Simulation summary

We ran DFT-LDA on rhombohedral ordered PbS0.4Se0.6 (space group R-3m, #166) (+0.5% uniaxial strain parallel to [11-20]) and found that its average volume per atom is 26.0 Å³ per atom.
When rhombohedral LiBiBr4 (space group R-3m, #166) is calculated with vdW-DF-C09, the average volume per atom is 27.4 Å³ per atom.
We ran MACE-MPA-0 (machine-learned potential) on cubic SiNi3 (space group Pm-3m, #221) and found that its average volume per atom is 10.8 Å³ per atom.
When antifluorite rubidium selenide is calculated with r2SCAN meta-GGA, the average volume per atom is 43.5 Å³ per atom. In experiments on it, the volume is 42.97 Å³/atom (diffraction).